Q: What does MACE-MPA-0 (machine-learned potential) give for Hf2Si3C5 (I-4m2)?
A: The K0 is 178 GPa.

Task: estimate the PET-MAD-S 1.6 (machine-learned potential) result for Ba2SrCaBi2Br2 (R3m).
Answer: K0 26 GPa

Task: estimate the GGA-PBEsol result for BaZnOPo (P63mc).
Answer: K0 44 GPa

Q: What does GGA-PBEsol give for Mg4ZnO5 (I4/m)?
A: The K0 is 166 GPa.

Task: estimate the GGA-PBEsol result for Zr3IrZnNiAl3 (P-6).
Answer: K0 144 GPa

Task: estimate the GGA-PBEsol result for Ca2Li2HfSe5 (C2/m).
Answer: K0 49 GPa

Task: estimate the GGA-PBEsol result for Nb4VW3Al4 (P2/m).
Answer: K0 195 GPa

Task: estimate the MACE-MPA-0+D3(BJ) (machine-learned potential) result for CaO4Br2 (Ccce).
Answer: K0 20 GPa

Task: estimate the GGA-PBEsol result for GeSn6C (P3m1).
Answer: K0 50 GPa

Task: estimate the GGA-PBEsol result for Ca2In4SiGe3 (Cm).
Answer: K0 51 GPa

Q: What does SevenNet-0 (machine-learned potential) give for MgTaIrZn (F-43m)?
A: The K0 is 163 GPa.

Task: estimate the GGA-PBEsol result for MgCdSeTe (R3m).
Answer: K0 42 GPa

Q: What does PET-OMat-S (machine-learned potential) give for MgMnCo2 (P4/mmm)?
A: The K0 is 129 GPa.

Q: What does PET-OMat-S (machine-learned potential) give for Fe2In3 (P-3m1)?
A: The K0 is 69 GPa.

Task: estimate the MACE-MPA-0 (machine-learned potential) result for CsRbThBaS4 (P2/m).
Answer: K0 34 GPa

Q: What does HSE06 give for RuCuAl (Cmcm)?
A: The K0 is 176 GPa.

Task: estimate the GGA-PBEsol result for Rb2K2BeAs2 (R-3m).
Answer: K0 16 GPa

Task: estimate the GGA-PBEsol result for Zr4Ti4Si3Ge (I4mm).
Answer: K0 140 GPa

Q: What does SevenNet-l3i5 (machine-learned potential) give for TaNbCo3Ni (R3m)?
A: The K0 is 237 GPa.

Task: estimate the GGA-PBEsol result for SnGe9 (Cm).
Answer: K0 64 GPa

Q: What does SevenNet-l3i5 (machine-learned potential) give for MgPb2S2Se (Immm)?
A: The K0 is 57 GPa.

In experiments on MgGeO3 (R-3), the bulk modulus is 180 GPa (single crystal, high-pressure single-crystal X-ray diffraction).
Task: estimate the GGA-PBEsol result for MgGeO3 (R32).
Answer: K0 183 GPa

Task: estimate the r²SCAN result for Sn2Pb3GeTe6 (P1).
Answer: K0 28 GPa

Q: What does PET-OMat-S (machine-learned potential) give for In2Ga2TiN5 (R3m)?
A: The K0 is 141 GPa.

Q: What does PET-OMat-S (machine-learned potential) give for LiAgIn2S4 (I-4)?
A: The K0 is 43 GPa.

Q: What does PET-OMAD-S (machine-learned potential) give for Cu2La2Sb2N (I4/mmm)?
A: The K0 is 72 GPa.

Q: What does PET-MAD-S 1.6 (machine-learned potential) give for Ra2ZnWO6 (Fm-3m)?
A: The K0 is 93 GPa.

Q: What does GGA-PBEsol give for Rb2AgAuS2 (P-6m2)?
A: The K0 is 40 GPa.

Q: What does GGA-PBEsol give for IrCo7 (Fm-3m)?
A: The K0 is 238 GPa.

Task: estimate the GGA-PBEsol result for AlNbO4 (P2/c).
Answer: K0 211 GPa

Q: What does MACE-MPA-0 (machine-learned potential) give for Zr4CuAg (P4/mmm)?
A: The K0 is 104 GPa.

Task: estimate the GGA-PBEsol result for Hf2Nb2C3N (Pmmm).
Answer: K0 283 GPa